Calculations on BaSi6 in Cmcm with DFT (PBE) yield an atomic volume of 20.1 Å^3/atom. Experimentally, it has a volume of 19.84 Å³/atom (293 K, diffraction).